Computed values

PBE gives AlCuIrRu in P4mm, No. 99 a density of states within about 0.2 eV of the Fermi energy of 0.902 states/eV per atom and a Fermi-surface average of vF of 2.651 10⁵ m/s.
PW91 gives Ni2Pd in P-3m1, No. 164 a density of states within about 0.2 eV of the Fermi energy of 1.601 states/eV per atom, a Fermi-surface average of vF of 2.629 10⁵ m/s, an electron spin polarization in an energy window around EF of -76.03 % and a largest single-site spin moment (m_max) of 0.751 Bohr magnetons.
PBE predicts that CrHfN in Cmmm, No. 65 (shear strain of +3.38% between the [100] and [001] directions) has a density of states within about 0.2 eV of the Fermi energy of 0.826 states/eV per atom, an electron spin polarization in an energy window around EF of 9.72 %, a largest single-site spin moment (m_max) of 0.752 Bohr magnetons, an elastic strain energy of 4.851 meV per atom and a tangential stress of 3.665 GPa.
WC predicts that SiAl7 in P4/mmm, No. 123 has a density of states within about 0.2 eV of the Fermi energy of 0.394 states/eV per atom.
r2SCAN+SOC predicts that ε-TaN in P-62m, No. 189 has a density of states within about 0.2 eV of the Fermi energy of 0.087 states/eV per atom.
r²SCAN gives In4NPAs2 in P-42m, No. 111 (remark: doubtful) a density of states within about 0.2 eV of the Fermi energy of 0.039 states/eV per atom.
rev-vdW-DF2 predicts that ReTe2 in P63/mmc, No. 194 has a density of states within about 0.2 eV of the Fermi energy of 0.902 states/eV per atom.
PBEsol gives NiO in P63/mmc, No. 194 a density of states within about 0.2 eV of the Fermi energy of 1.034 states/eV per atom, a Fermi-surface average of vF of 3.054 10⁵ m/s, an electron spin polarization in an energy window around EF of -16.66 % and a largest single-site spin moment (m_max) of 0.271 Bohr magnetons. Experiment gives NiO (Fm-3m) an ordered moment of 2.2 μB (for Ni, 300 K, magnetic X-ray scattering).
WC gives TeMoO6 in P4/mmm, No. 123 (remark: doubtful) a density of states within about 0.2 eV of the Fermi energy of 0.124 states/eV per atom.
PBEsol predicts that RbAu5 in P6/mmm (on the lattice of KAu5) has a density of states within about 0.2 eV of the Fermi energy of 0.209 states/eV per atom.
PBE predicts that LiOsSn2O6 in Fm-3m has a density of states within about 0.2 eV of the Fermi energy of 0.314 states/eV per atom.
PBE+U predicts that TlZnGd in P63/mmc, No. 194 ((0001) biaxial strain, ε∥ = +1.6%, ε⊥ = 0) (remark: doubtful) has a density of states within about 0.2 eV of the Fermi energy of 0.461 states/eV per atom and an electron spin polarization in an energy window around EF of -11.31 %.
AM05 gives WC-type MoP (+2.4% equibiaxial strain in (0001)) a density of states within about 0.2 eV of the Fermi energy of 0.454 states/eV per atom and a Fermi-surface average of vF of 5.556 10⁵ m/s.
PBE gives AlFeCo2 in Fm-3m, No. 225 (+1.5% strain along [001], no Poisson relaxation) (remark: doubtful) a density of states within about 0.2 eV of the Fermi energy of 0.257 states/eV per atom and an electron spin polarization in an energy window around EF of 70.34 %.
LDA predicts that MnNi4 in I4/mmm has a density of states within about 0.2 eV of the Fermi energy of 1.809 states/eV per atom, an electron spin polarization in an energy window around EF of -29.73 % and a largest single-site spin moment (m_max) of 2.485 Bohr magnetons. In experiments on Ni0.8Mn0.2 (alloy), the ordered moment is 0.98 μB (for Mn, 96 K, in 20 kOe field, neutron diffuse scattering).
PW91 predicts that delafossite CoPdO2 (uniaxial strain ∥ [11-20]: +2.4%) (remark: doubtful) has a density of states within about 0.2 eV of the Fermi energy of 0.191 states/eV per atom.